First-principles data

InNbO2 (R-3m) / DFT-PBEsol / average volume per atom: 14.3 Å3/atom
Mn2PI (No. 8) / DFT-PBEsol / magnetic moment per atom: 0.00 μB/atom
GaAlAsSb (No. 156) / SevenNet-l3i5 (machine-learned potential) / E_form: -0.27 eV atom⁻¹
FeAl (Pm-3m), -1% biaxial strain in the (110) plane / DFT-PBEsol / DOS near EF (about ±0.2 eV): 1.043 states/eV per atom / average Fermi velocity: 3.256 10⁵ m/s / degree of spin polarisation around EF: -72.66 % / maximum local spin moment: 0.730 Bohr magnetons / strain-induced change in total energy: 3.145 meV per atom [expt.: unstrained FeAl (Pm-3m): ordered moment 0 μB (for Fe)]
AgPb (No. 221) / DFT-PBEsol / DOS near EF (about ±0.2 eV): 0.341 states/eV per atom / average Fermi velocity: 11.51 10⁵ m/s / shear modulus (VRH average): 8.24 GPa / E_VRH: 23.76 GPa / elastic constant C11: 71.25 GPa / elastic constant C12: 64.93 GPa
Ga4Se3S (No. 156), -2% (0001) biaxial strain / HSEsol / computed lowest direct band-gap energy E_dir: 2.196 eV
NbWC2 (No. 25) / DFT-r2SCAN / E_form: -0.21 eV atom⁻¹
Sc3LaO6 (R3), on the lattice of Sc3InO6 / DFT-HSE06 / computed lowest direct band-gap energy E_dir: 6.110 eV
LiPbAlBi2 (No. 47) / DFT-PBE / DOS near EF (about ±0.2 eV): 0.516 states/eV per atom
TiSi2O6 (No. 5) / PET-OMAD-S (machine-learned potential) / average volume per atom: 14.8 Å3/atom
B2 WMo (No. 221) / optB88-vdW / DOS near EF (about ±0.2 eV): 0.512 states/eV per atom
TaN (No. 194), in the MoN lattice / DFT-PBE / DOS near EF (about ±0.2 eV): 0.271 states/eV per atom
TaWMo2S8 (No. 25), uniaxially strained by +1.6% along [001] / DFT (LDA) / DOS near EF (about ±0.4 eV): 0.227 states/eV per atom
La2Ru6InSi3 (No. 25), uniaxially strained by +3% along [001] / MACE-MPA-0 (machine-learned potential) (remark: doubtful: it relaxed to a cell whose proportions differ from the given one's by over 8%) / average volume per atom: 18.4 Å3/atom
Sn2SiGeO8 (No. 71), biaxially strained by +3% in the (001) plane, cell otherwise fixed / rigid-ion Morse (force field) / strain-induced change in total energy: 37.52 meV per atom / mean biaxial stress (tension positive): 17.92 GPa
PbSnC2 (P3m1) / PET-MAD-S 1.6 (machine-learned potential) / E_form: 1.09 eV atom⁻¹
Zn6SeS2Te3 (No. 157), -1.6% (0001) biaxial strain / DFT-PBEsol / strain-induced change in total energy: 4.662 meV per atom / mean biaxial stress (tension positive): -1.995 GPa
CdTiO3 (R3c) / DFT-PBEsol / E_form: -2.33 eV atom⁻¹ [expt.: CdTiO3 (phase not stated): formation enthalpy -1231.8 kJ/mol (298 K)]
Nb3Mo3C4 (No. 99), +0.8% (001) biaxial strain / MACE-MPA-0 (machine-learned potential) / average volume per atom: 12.5 Å3/atom
MoSe3 (No. 74) / revTPSS / DOS near EF (about ±0.4 eV): 0.632 states/eV per atom
InAlAs2 (No. 31) / GW (G₀W₀@PBE) / computed lowest direct band-gap energy E_dir: 1.296 eV
ZrSiC2 (No. 186) / PET-OMAD-S (machine-learned potential) / average volume per atom: 13.2 Å3/atom
K2NaCl3 (P-3m1), +1.5% biaxial strain in the (0001) plane / GW (G₀W₀@LDA) / computed electronic band gap: 7.95 eV
HfW2TiO8 (No. 10), +1.2% (001) biaxial strain / DFT-r2SCAN / DOS near EF (about ±0.4 eV): 0.544 states/eV per atom / strain-induced change in total energy: 2.669 meV per atom / mean biaxial stress (tension positive): 3.054 GPa
zinc-blende ZnS (F-43m) / Stillinger-Weber (force field) / average volume per atom: 19.7 Å3/atom [expt.: volume 19.09 Å³/atom (diffraction)]
4H-SiC (No. 186), +2.25% (0001) biaxial strain / HSE06@PBE / computed electronic band gap: 3.03 eV [expt.: unstrained SiC (4H, P63mc): band gap 3.2 eV (300 K)]
tetragonal perovskite SrRuO3 (No. 140) / DFT-PBEsol / a-axis lattice constant: 5.483 angstrom / unit-cell parameter c: 7.912 angstrom / mass per unit volume: 6.610 g cm⁻³ / mean NN distance: 2.085 angstrom [expt.: SrRuO3 (orthorhombic, Pnma): density 6.484 g/cm³]
Ca2ZrTiO6 (No. 99) / rigid-ion Morse (force field) / compression modulus: 154 GPa
PbPTe3, nanosheet / DFT-PBEsol / IP: 5.08 eV
PbCdI4 (No. 156), +2.4% (0001) biaxial strain / DFT (LDA) (remark: without LO-TO splitting) / highest Γ-point phonon frequency: 136 cm⁻¹
Ta2Mo2S5Se3 (No. 6) / DFT (LDA) (remark: doubtful) / DOS near EF (about ±0.4 eV): 0.465 states/eV per atom
TaSi2 (No. 191) / PW91 (remark: doubtful: it includes the strain energy of another functional's geometry) / ΔE (vs. P6222 phase): 497.9 meV per atom